Calculated properties

Calculations on AlBN2 (Pm, no. 6) ([010], [100] shear strain component = +3.6%) with HSE06@PBE yield a calculated smallest direct gap of 4.468 eV.
With PET-OMAD-S (machine-learned potential), we obtain for Li2SiO3 (Cmc21) a bulk modulus of 77 GPa.
With r²SCAN, we obtain for inverse perovskite Sc3InN a phonon-limited resistivity at 300 K of 21 μΩ cm.
Calculations on TiSi3C4 (P-4m2, no. 115) (ε_biax = -2% in the (001) plane) with GGA-PBE yield a volume of 11 Å³/atom.
With Stillinger-Weber (force field), we obtain for zinc-blende ZnSe (F-43m, no. 216) a volume of 23 Å³/atom. As measured, it has a volume of 22.76 Å³/atom (diffraction).
Calculations on B2 MgRh with PET-OMAD-S (machine-learned potential) yield a volume of 15 Å³/atom. Experiment gives it a volume of 14.88 Å³/atom (diffraction).
With r²SCAN, we obtain for Au (Fm-3m) (at 4 GPa) a volume of 17 Å³/atom. As measured, Au (Fm-3m) at ambient pressure has a volume of 16.88 Å³/atom (293 K, diffraction).
With PET-OMAD-S (machine-learned potential), we obtain for the Ti-Ag compound Ti2Ag (I4/mmm, no. 139) a shear modulus (Hill average) of 31.68 GPa, a Young's modulus (Hill average) of 86.30 GPa, an elastic constant C11 of 165.1 GPa, an elastic constant C12 of 40.50 GPa, an elastic constant C13 of 99.55 GPa and an elastic constant C33 of 141.7 GPa.
With GGA-PBEsol, we obtain for In2NP (P-4m2, no. 115) a bulk modulus of 91 GPa.
With GGA-PBEsol, we obtain for TaSbS2 (P-6m2, no. 187) (remark: without LO-TO splitting) a top optical phonon of 387 cm-1.
With GGA-PBEsol, we obtain for CaTl3 (Pm-3m) (on the lattice of LaTl3) a density of states within about 0.2 eV of the Fermi level of 0.559 states/eV per atom and a mean Fermi velocity of 8.830 10⁵ m/s.
Calculations on ZB gallium monoarsenide (ε_biax = -1.5% in the (111) plane) with GW (G0W0 from PBE) yield a calculated smallest direct gap of 1.325 eV. Measurements on unstrained GaAs (zincblende, F-43m) find a band gap of 1.43 eV.
Calculations on HfSiO4 (I41/amd) with PBE0@PBE yield a calculated smallest direct gap of 8.617 eV.
Calculations on nitratine (nitrate of soda) (R-3c, no. 167) (at a pressure of 5 GPa) with SCAN (remark: doubtful) yield a hole mass (harmonic mean over directions) of 6.277 m_e.
With GGA-PBEsol, we obtain for L12 TaCo3 a lattice constant a of 3.589 Å, a density of 12.85 g/cm³ and a mean distance to the nearest neighbour of 2.538 Å. In the lab, it shows a = 3.67 Å (diffraction) and a density of 12.25 g/cm³ (α, Cu3Au type, X-ray density, metastable phase, X-ray diffraction).
With GGA-PBEsol, we obtain for B2NP (P-4m2, no. 115) (under uniaxial strain of +3% in the [001] direction) a volume of 9 Å³/atom.